DFT results

TlVMo<sub>3</sub>S<sub>8</sub> in R-3m by hybrid DFT (HSE06) => calculated band gap E<sub>g</sub> 1.48 eV
Sr<sub>2</sub>PtSe in Fm-3m by hybrid DFT (HSE06) => calculated band gap E<sub>g</sub> 1.36 eV
FeV<sub>2</sub>Se<sub>4</sub> in Cm by hybrid DFT (HSE06) => calculated band gap E<sub>g</sub> 0.68 eV
Na<sub>2</sub>Ca<sub>3</sub>Sb<sub>4</sub> in P-1 by hybrid DFT (HSE06) => calculated band gap E<sub>g</sub> 0.61 eV
RbCrS<sub>2</sub> in R-3m by DFT (r2SCAN) => calculated band gap E<sub>g</sub> 1.80 eV
Eu<sub>3</sub>Be<sub>4</sub>Si<sub>2</sub>As<sub>2</sub> in P-3m1 by r²SCAN+rVV10 => calculated band gap E<sub>g</sub> 0.00 eV
Rb2PdTe2 in Immm by hybrid DFT (HSE06) => calculated band gap E<sub>g</sub> 1.10 eV
RaSr<sub>2</sub>Cl<sub>6</sub> in Immm by DD-r²SCANH with spin-orbit coupling => calculated band gap E<sub>g</sub> 8.31 eV
Th(SO4)(SeO4) in I-4m2 by hybrid DFT (HSE06) => calculated band gap E<sub>g</sub> 6.29 eV
PtVO4 in I41md by PBE+U => calculated band gap E<sub>g</sub> 0.69 eV
RbCrH4 in C2/m by r²SCAN+rVV10 => calculated band gap E<sub>g</sub> 2.58 eV
K<sub>2</sub>Ba<sub>4</sub>S<sub>5</sub> in P2/m by hybrid DFT (HSE06) => calculated band gap E<sub>g</sub> 2.72 eV
ScH2(BH4) in Pban by DFT-PBE => calculated band gap E<sub>g</sub> 0.00 eV
HgAu<sub>2</sub>Se<sub>2</sub> in P4<sub>1</sub>2<sub>1</sub>2 by r²SCAN+rVV10 => calculated band gap E<sub>g</sub> 1.27 eV
CuCoSe<sub>2</sub>Br<sub>4</sub> in Fdd2 by hybrid DFT (HSE06) => calculated band gap E<sub>g</sub> 0.81 eV
Mg2Sb2O5 in C2/c by DFT-PBE => calculated band gap E<sub>g</sub> 3.46 eV
La<sub>2</sub>Al<sub>2</sub>I in P6<sub>3</sub>/mmc by DFT-PBE => calculated band gap E<sub>g</sub> 0.00 eV
La<sub>2</sub>PoI<sub>4</sub> in C2/m by DD-r²SCANH with spin-orbit coupling => calculated band gap E<sub>g</sub> 1.86 eV
RbZn<sub>2</sub>P<sub>3</sub> in Imm2 by hybrid DFT (HSE06) => calculated band gap E<sub>g</sub> 0.00 eV
Ba2CoTaO6 in C2/c by r²SCAN+U => calculated band gap E<sub>g</sub> 1.54 eV
Li4MgP2 in R-3m by hybrid DFT (HSE06) => calculated band gap E<sub>g</sub> 1.34 eV
D024 HfPt<sub>3</sub> by DFT-PBE => calculated band gap E<sub>g</sub> 0.00 eV
CaHBO<sub>3</sub> in P2<sub>1</sub> by hybrid DFT (HSE06) => calculated band gap E<sub>g</sub> 6.28 eV
AgIn<sub>5</sub>Te<sub>8</sub> in P-42m by hybrid DFT (HSE06) => calculated band gap E<sub>g</sub> 1.10 eV; vs measured: band gap 1.11 eV (optical)